{"formula": "MgZn₂WN₄", "sg": "I-42m, tetragonal", "xc": "PET-OMat-S (machine-learned potential)", "formation energy [eV/atom]": -0.52}
{"formula": "Y3Lu3Ru4In2", "sg": "I4/mmm", "xc": "PET-MAD-S 1.6 (machine-learned potential)", "shear modulus (Hill average) [GPa]": 46.08, "Young's modulus (Hill average) [GPa]": 117.9, "highest zone-centre vibration of the computed cell [cm⁻¹]": 197.4, "energy of mixing from Y3Ru2In and Lu3Ru2In in the P4/mmm structure [meV/atom]": 8.817, "Poisson's ratio (Hill average)": 0.279, "longitudinal speed of sound in a polycrystal [km/s]": 4.001}
{"formula": "Ba2HfS2Se2", "sg": "I4/mmm", "xc": "GGA-PBEsol", "volume [Å³/atom]": 27.8}
{"formula": "Na2GeMoN4", "sg": "I-4", "case": "+0.8% uniaxial strain along [001]", "xc": "PET-OMat-S+D3(BJ) (machine-learned potential)", "energy relative to the unstrained cell [meV/atom]": 0.163, "uniaxial stress, positive in tension [GPa]": 0.480}
{"formula": "Ti₂Ru₄RhAl₃", "sg": "P4mm, tetragonal", "xc": "GGA-PBEsol", "lowest optical phonon at the zone centre (negative if imaginary) [cm⁻¹]": 74.29, "resistivity from phonons at 300 K (in the basal plane) [μΩ cm]": 14.60, "resistivity from phonons at 300 K (along c) [μΩ cm]": 20.16, "electron-phonon coupling constant λ": 0.313, "electrons' mean free path at 300 K [nm]": 8.939}
{"formula": "AlNiPt2", "sg": "P4/mmm", "xc": "HSEsol", "volume [Å³/atom]": 13.3}
{"formula": "Zn2GeTe4", "sg": "I-4", "xc": "HSE", "volume [Å³/atom]": 30.4}
{"formula": "Nb10SnPb", "sg": "C2/m", "xc": "optB86b-vdW", "remark": "doubtful: it includes the strain energy of another functional's geometry", "formation energy [eV/atom]": -0.02}
{"formula": "ordered AgGa₀.₅Al₀.₅O₂", "sg": "P-6m2, hexagonal", "xc": "GGA-PBEsol", "remark": "doubtful", "lattice thermal conductivity along the c axis at 300 K [W/(m K)]": 20.69}
{"formula": "Ca₂BiBr", "sg": "R-3m, rhombohedral", "case": "under uniaxial strain of -1% in the [0001] direction", "xc": "MN15", "theoretical band gap [eV]": 1.81}
{"formula": "ordered GaP₀.₂₅As₀.₅Sb₀.₂₅", "sg": "Amm2, orthorhombic", "xc": "LDA", "formation energy [eV/atom]": -0.27}
{"formula": "Nb2AuC", "sg": "R-3m", "case": "+0.5% biaxial strain in the (10-10) plane", "xc": "PBEsol+DMFT", "largest lasting moment of a d shell in the paramagnet [μB]": 0.081, "largest instantaneous moment of a d shell [μB]": 1.696, "mass enhancement of the quasiparticles": 1.076}
{"formula": "MgHgS2", "sg": "R3m", "xc": "r2SCAN+rVV10", "hole mass (harmonic mean over directions) [m_e]": 0.348}
{"formula": "La₂CuC", "sg": "Immm, orthorhombic", "case": "lattice fixed to that of La₂RuC", "xc": "r²SCAN", "density of states within about 0.2 eV of the Fermi level [states/eV per atom]": 0.697, "mean Fermi velocity [10⁵ m/s]": 3.416, "Drude plasma energy (mean over directions) [eV]": 3.207, "resistivity times mean free path, ρλ (mean over directions) [10⁻¹⁶ Ω m²]": 20.52}
{"formula": "Au", "sg": "Im-3m, cubic", "xc": "LDA", "density of states within about 0.2 eV of the Fermi level [states/eV per atom]": 0.272, "mean Fermi velocity [10⁵ m/s]": 14.26, "Drude plasma energy (mean over directions) [eV]": 9.361, "resistivity times mean free path, ρλ (mean over directions) [10⁻¹⁶ Ω m²]": 8.027, "experiment": "Au (Fm-3m): plasma energy 9.02 eV (Drude fit to measurements, epsilon infinity taken as 1)"}
{"formula": "Na3WO3F3", "sg": "R3", "case": "+1.2% uniaxial strain along [0001]", "xc": "AM05", "volume [Å³/atom]": 13.9}
{"formula": "ScTa2Al4", "sg": "I4/mmm", "xc": "SevenNet-0 (machine-learned potential)", "lowest optical phonon at the zone centre (negative if imaginary) [cm⁻¹]": 36.23}
{"formula": "Ti₄Pt₄In₂BiSb", "sg": "I-4, tetragonal", "case": "under uniaxial strain of +1.5% in the [110] direction", "xc": "HSE", "theoretical band gap [eV]": 1.16}
{"formula": "ScIn2N3", "sg": "Imm2", "xc": "PET-OMAD-S (machine-learned potential)", "bulk modulus [GPa]": 134}
{"formula": "Fe₂Zn₂OSe₃", "sg": "C222, orthorhombic", "xc": "PET-OMat-S (machine-learned potential)", "remark": "doubtful: the cell isn't fully relaxed", "volume [Å³/atom]": 19.6}
{"formula": "Al₇As₂Sb₅", "sg": "R3m, rhombohedral", "case": "under uniaxial strain of -2% in the [11-20] direction", "xc": "HSE", "theoretical band gap [eV]": 1.05}
{"formula": "SrHfF₆", "sg": "Fm-3m, cubic", "case": "initial space group: Fm-3m", "xc": "GGA-PBEsol", "volume [Å³/atom]": 21.4, "experiment": "SrHfF6 (P21/c): volume 15.94 Å³/atom (293 K, diffraction)"}
{"formula": "Mo₂TiTe₆", "sg": "R-3, rhombohedral", "xc": "mBEEF", "theoretical band gap [eV]": 0.00}
{"formula": "Ta3RuCN3", "sg": "Pm", "xc": "GGA-PBEsol", "density of states within about 0.2 eV of the Fermi level [states/eV per atom]": 0.220, "shear modulus (Hill average) [GPa]": 179.7, "Young's modulus (Hill average) [GPa]": 451.3, "Poisson's ratio (Hill average)": 0.255, "longitudinal speed of sound in a polycrystal [km/s]": 6.343, "transverse speed of sound in a polycrystal [km/s]": 3.636}